ordered In0.25Ga0.75As0.5Sb0.5 [Cmm2, orthorhombic] / PBE / lattice constant a 8.595 Å / lattice constant b 8.636 Å / lattice parameter c 6.108 Å / mass density 5.254 g/cm3 / mean nearest-neighbor separation 2.595 Å / shortest bond length from In to its first coordination sphere 2.674 Å
brookite (titanium dioxide), uniaxially strained by -3% along [010] / PBE / lattice constant a 5.240 Å / lattice constant b 8.986 Å / lattice parameter c 5.558 Å / mass density 4.054 g/cm3 / mean nearest-neighbor separation 1.884 Å / shortest bond length from O to its first coordination sphere 1.866 Å; vs observed: TiO2 (oP24, Pbca): a = 9.19 Å (on the paper's own axes); unstrained TiO2 (brookite, Pbca): density = 4.14 g/cm³
RuBiO3 [R3c, rhombohedral], (0001) plane strained biaxially by +3% / PBEsol / lattice constant a 5.906 Å / lattice parameter c 12.05 Å / mass density 9.798 g/cm3 / mean nearest-neighbor separation 2.132 Å / shortest bond length from Ru to its first coordination sphere 2.062 Å / largest Ru–ligand distance in the first coordination shell 2.086 Å
NbWSe4 [P-6m2], +3.6% biaxial strain in the (0001) plane / PBE+D3(BJ) / lattice constant a 3.465 Å / lattice parameter c 12.48 Å / mass density 7.583 g/cm3 / mean nearest-neighbor separation 2.587 Å / shortest bond length from Se to its first coordination sphere 2.573 Å / largest Se–ligand distance in the first coordination shell 2.602 Å
Sn4AsF4Cl [Cm, monoclinic], (010) plane strained biaxially by +3% / rev-vdW-DF2 / lattice constant a 9.812 Å / lattice constant b 7.581 Å / lattice parameter c 5.978 Å / mass density 4.954 g/cm3 / mean nearest-neighbor separation 2.334 Å / shortest bond length from Sn to its first coordination sphere 2.130 Å
In2Cd3GeO8 [Cm, monoclinic], (001) plane strained biaxially by +2.25% / PBE / lattice constant a 18.74 Å / lattice constant b 3.477 Å / lattice parameter c 6.137 Å / mass density 6.429 g/cm3 / mean nearest-neighbor separation 2.069 Å / shortest bond length from O to its first coordination sphere 1.771 Å
TiPbO2S [P4mm, tetragonal] / PBE / lattice constant a 3.836 Å / lattice parameter c 5.830 Å / mass density 6.178 g/cm3 / mean nearest-neighbor separation 2.157 Å / shortest bond length from Pb to its first coordination sphere 2.574 Å / largest Pb–ligand distance in the first coordination shell 2.574 Å
SnPdAg2 [Pm, monoclinic] / PBE / lattice constant a 5.221 Å / lattice constant b 4.748 Å / lattice parameter c 5.894 Å / mass density 10.02 g/cm3 / mean nearest-neighbor separation 2.886 Å / lattice angle β of the conventional cell 90.45 degrees
ordered In0.125Ga0.625Sc0.25N [P-42m, tetragonal], uniaxially strained by +2% along [001] / PBEsol / lattice constant a 4.591 Å / lattice parameter c 9.551 Å / mass density 5.488 g/cm3 / mean nearest-neighbor separation 1.992 Å / shortest bond length from Ga to its first coordination sphere 1.966 Å / largest Ga–ligand distance in the first coordination shell 1.971 Å
ordered Ge0.25Si0.75 [R3m, rhombohedral], (0001) plane strained biaxially by +4.5% / PBE / lattice constant a 4.096 Å / lattice parameter c 18.89 Å / mass density 2.847 g/cm3 / mean nearest-neighbor separation 2.405 Å / shortest bond length from Si to its first coordination sphere 2.370 Å / largest Si–ligand distance in the first coordination shell 2.487 Å
ordered Sr0.2Ca0.8Co [P21/m, monoclinic] / PBE / lattice constant a 5.773 Å / lattice constant b 3.948 Å / lattice parameter c 20.42 Å / lattice angle β of the conventional cell 95.10 degrees
rock-salt titanium carbide [Fm-3m, cubic] / PBEsol / lattice constant a 4.293 Å / mass density 5.025 g/cm3 / mean nearest-neighbor separation 2.147 Å; vs observed: a = 4.324 Å (powder, X-ray diffraction), density = 4.9 g/cm³ (fibre)
Mo5Ti [P4/mmm, tetragonal] / PBE / lattice constant a 3.157 Å / lattice parameter c 9.523 Å / mass density 9.232 g/cm3 / mean nearest-neighbor separation 2.726 Å / shortest bond length from Mo to its first coordination sphere 2.712 Å / largest Mo–ligand distance in the first coordination shell 2.761 Å
beta-LiAl [Fd-3m] / PBEsol / lattice constant a 6.340 Å / mass density 1.768 g/cm3 / mean nearest-neighbor separation 2.745 Å; vs observed: a = 6.37 Å (δ, cubic), density = 1.725 g/cm³ (δ, cubic)
ordered Sn0.25Ge0.75 [P-6m2, hexagonal], (0001) plane strained biaxially by -1% / r2SCAN / lattice constant a 4.132 Å / lattice parameter c 13.74 Å / mass density 5.502 g/cm3 / mean nearest-neighbor separation 2.492 Å / shortest bond length from Sn to its first coordination sphere 2.582 Å / largest Sn–ligand distance in the first coordination shell 2.832 Å
Ga2Al2P3As [Cm], +1.5% uniaxial strain along [001] / PBE / lattice constant a 14.61 Å / lattice constant b 3.907 Å / lattice parameter c 6.897 Å / mass density 3.455 g/cm3 / mean nearest-neighbor separation 2.401 Å / shortest bond length from Ga to its first coordination sphere 2.401 Å
ordered In0.5Ga1.5O3 [Cm, monoclinic] / PBEsol / lattice constant a 12.60 Å / lattice constant b 3.141 Å / lattice parameter c 5.942 Å / mass density 6.088 g/cm3 / mean nearest-neighbor separation 1.888 Å / lattice angle β of the conventional cell 103.0 degrees
Sc2Ge2Te5 [P-3m1, trigonal], (11-20) plane strained biaxially by +1% / r²SCAN+rVV10 / lattice constant a 4.198 Å / lattice parameter c 17.26 Å / mass density 5.545 g/cm3 / mean nearest-neighbor separation 2.912 Å / shortest bond length from Sc to its first coordination sphere 2.842 Å / largest Sc–ligand distance in the first coordination shell 3.104 Å
rhombohedral antimony [R-3m, rhombohedral], (0001) plane strained biaxially by -1% / PBEsol / lattice constant a 4.283 Å / lattice parameter c 11.16 Å / mass density 6.843 g/cm3 / mean nearest-neighbor separation 2.922 Å / shortest bond length from Sb to its first coordination sphere 2.922 Å / largest Sb–ligand distance in the first coordination shell 3.286 Å; vs observed: unstrained Sb (A7, R-3m): a = 4.3, c = 11.24 Å (hexagonal axes); unstrained Sb (alpha (grey), rhombohedral, R-3m): density = 6.68 g/cm³ (298 K)
NiCo5Fe6 [Pmmm, orthorhombic] / PBE / lattice constant a 2.855 Å / lattice constant b 5.691 Å / lattice parameter c 8.511 Å / mass density 8.268 g/cm3 / mean nearest-neighbor separation 2.460 Å / shortest bond length from Co to its first coordination sphere 2.456 Å
SnPt2S6 [P-3m1], -1% biaxial strain in the (0001) plane / PBE+D3(BJ) / lattice constant a 3.565 Å / lattice parameter c 15.55 Å / mass density 6.803 g/cm3 / mean nearest-neighbor separation 2.444 Å / shortest bond length from Sn to its first coordination sphere 2.555 Å / largest Sn–ligand distance in the first coordination shell 2.555 Å
SrNaIn2 [Fm-3m] / PBE / lattice constant a 7.882 Å / mass density 4.615 g/cm3 / mean nearest-neighbor separation 3.413 Å / shortest bond length from In to its first coordination sphere 3.413 Å / largest In–ligand distance in the first coordination shell 3.413 Å
PrOCl [P4/nmm], -1.5% biaxial strain in the (001) plane / LDA / lattice constant a 3.858 Å / lattice parameter c 6.793 Å / mass density 6.318 g/cm3 / mean nearest-neighbor separation 2.527 Å / shortest bond length from O to its first coordination sphere 2.281 Å / largest O–ligand distance in the first coordination shell 2.281 Å; vs observed: unstrained PrOCl (P4/nmm): a = 4.053, c = 6.799 Å
ZrGa2-type Al2Ti, (001) plane strained biaxially by +1.5% / PBEsol / lattice constant a 3.961 Å / lattice constant b 12.23 Å / lattice parameter c 3.929 Å / mass density 3.552 g/cm3 / mean nearest-neighbor separation 2.735 Å / shortest bond length from Ti to its first coordination sphere 2.735 Å; vs observed: Al2Ti (Cmmm): a = 3.959, b = 12.094, c = 4.032 Å (diffraction, on the paper's own axes); unstrained Al2Ti (I41/amd): density = 3.512 g/cm³ (X-ray density)